LDA run on Sr2RuTiO6 in P4/mmm, +1.6% biaxial strain in the (001) plane (remark: doubtful) finished: largest spin moment on one atom = 0.015 μB
PBE+U run on Fe2Rb4Cs2O5 in #12 finished: largest spin moment on one atom = 3.650 μB
PBE+U run on colquiriite-type CrCaLiF6, applied [1-100]–[0001] shear of +6.75% finished: largest spin moment on one atom = 2.892 μB
r2SCAN run on BaScMnO4 in Pnma finished: largest spin moment on one atom = 3.600 μB
LDA run on MnCdSe2 in #8, +2.25% uniaxial deformation along [001] finished: largest spin moment on one atom = 3.981 μB
PBEsol+U run on Mn3LiNaO6 in #5 finished: largest spin moment on one atom = 3.284 μB
HSE06 run on SnVS4 in #156 finished: largest spin moment on one atom = 1.347 μB
PBEsol run on Li2MgMn3O8 in R-3m, -1.6% biaxial strain in the (0001) plane finished: largest spin moment on one atom = 2.711 μB [experiment: unstrained Li2MgMn3O8 (cation-ordered cubic spinel, P4332): ordered moment = 3 μB (powder, for Mn, 1.8 K, SQUID magnetisation isotherm up to 7 T)]
PBEsol run on Ba2CoZnS4 in P4/mmm (remark: doubtful) finished: largest spin moment on one atom = 1.288 μB
PBE+U run on Ta2HfCoO8 in #3 finished: largest spin moment on one atom = 2.740 μB
PBE+U run on Cr3NaO2F6 in #14 finished: largest spin moment on one atom = 2.930 μB
HSE06 run on calcium ruthenium trioxide in #140 finished: largest spin moment on one atom = 1.460 μB
PBEsol run on lithium cobalt phosphate in #82 finished: largest spin moment on one atom = 2.546 μB [experiment: LiCoPO4 (olivine, Pnma): ordered moment = 3.35 μB (for Co)]
PBE+U run on Eu3Zn4Si4 in Immm finished: largest spin moment on one atom = 6.730 μB
PBE+U run on Cr4Co3CuO12 in #146 finished: largest spin moment on one atom = 2.850 μB
PBE+U run on PtMnRbF5 in #74 finished: largest spin moment on one atom = 4.660 μB